compound  symmetry  experimental value  theory  remark  result
FeV15Si8O56  R3, no. 146  -  DFT (r2SCAN)  the magnetic order is undecided  highest magnetic moment on any atom 2.16 μB; volume magnetization μ_0M 0.03 T; energy gain of the FM state over the most stable alternative spin configuration 0.0 meV per magnetic atom
α-MnSO4  -  ordered moment = 4.8 μB (for Mn, at 4.2 K, by neutron diffraction, on a polycrystal)  r²SCAN+U  -  highest magnetic moment on any atom 4.25 μB; volume magnetization μ_0M 0.00 T; energy gain of the FM state over the most stable alternative spin configuration -5 meV per magnetic atom
LiBaNi(AsO4)2  P1  -  r²SCAN+U  the magnetic order is undecided  highest magnetic moment on any atom 1.06 μB; volume magnetization μ_0M 0.07 T; energy gain of the FM state over the most stable alternative spin configuration 0.1 meV per magnetic atom
Mn5Ga  Cmmm, no. 65  -  DFT (r2SCAN)  -  highest magnetic moment on any atom 3.83 μB; volume magnetization μ_0M 0.00 T; spin polarization ratio at the Fermi energy (absolute value) 0.00 %
MnSiF6  R-3, no. 148  -  hybrid DFT (HSE06)  the magnetic order is undecided  highest magnetic moment on any atom 4.32 μB; volume magnetization μ_0M 0.00 T; energy gain of the FM state over the most stable alternative spin configuration -1 meV per magnetic atom
YZrGa  P63/mmc, no. 194  -  DFT (r2SCAN)  -  highest magnetic moment on any atom 0.89 μB; volume magnetization μ_0M 0.29 T; spin polarization ratio at the Fermi energy (absolute value) 9 %; energy gain of the FM state over the most stable alternative spin configuration 9 meV per magnetic atom
RuIn31Sb32  P-43m, no. 215  -  r²SCAN+rVV10  -  highest magnetic moment on any atom 0.49 μB; volume magnetization μ_0M 0.00 T; spin polarization ratio at the Fermi energy (absolute value) 0.00 %; energy gain of the FM state over the most stable alternative spin configuration -6 meV per magnetic atom
Mg16Cr7N24Te  Pm, no. 6  -  DFT (r2SCAN)  the magnetic order is undecided  highest magnetic moment on any atom 1.31 μB; volume magnetization μ_0M 0.16 T
Fe2CoAl8  C2/m, no. 12  -  DFT (r2SCAN)  -  highest magnetic moment on any atom 1.30 μB; volume magnetization μ_0M 0.00 T; spin polarization ratio at the Fermi energy (absolute value) 0.00 %
GdHf2N3  P-3m1  -  DFT (r2SCAN)  -  highest magnetic moment on any atom 6.93 μB; volume magnetization μ_0M 0.00 T; spin polarization ratio at the Fermi energy (absolute value) 0.00 %; energy gain of the FM state over the most stable alternative spin configuration -6 meV per magnetic atom
HfV3O9  Cc, no. 9  -  r²SCAN+U  -  highest magnetic moment on any atom 0.68 μB; volume magnetization μ_0M 0.00 T; energy gain of the FM state over the most stable alternative spin configuration -1 meV per magnetic atom
Ca3La3GaSi2  P-62m, no. 189  -  r²SCAN+rVV10  -  highest magnetic moment on any atom 0.16 μB; volume magnetization μ_0M 0.09 T; spin polarization ratio at the Fermi energy (absolute value) 90 %
quadruple perovskite CeCu3Mn4O12  -  -  DFT (r2SCAN)  the magnetic order is undecided  highest magnetic moment on any atom 2.83 μB; volume magnetization μ_0M 0.61 T; spin polarization ratio at the Fermi energy (absolute value) 3 %; energy gain of the FM state over the most stable alternative spin configuration -85 meV per magnetic atom
NiHf2N2  P-3m1  -  DFT (r2SCAN)  the magnetic order is undecided  highest magnetic moment on any atom 0.26 μB; volume magnetization μ_0M 0.00 T; spin polarization ratio at the Fermi energy (absolute value) 0.00 %; energy gain of the FM state over the most stable alternative spin configuration -3 meV per magnetic atom
UPu6O12  R-3, no. 148  -  DFT (r2SCAN)  -  highest magnetic moment on any atom 4.19 μB; volume magnetization μ_0M 1.21 T; spin polarization ratio at the Fermi energy (absolute value) 100 %; energy gain of the FM state over the most stable alternative spin configuration 6 meV per magnetic atom
Zn2FeV3O11  P-1, no. 2  -  hybrid DFT (HSE06)  -  highest magnetic moment on any atom 3.97 μB; volume magnetization μ_0M 0.00 T; energy gain of the FM state over the most stable alternative spin configuration -7 meV per magnetic atom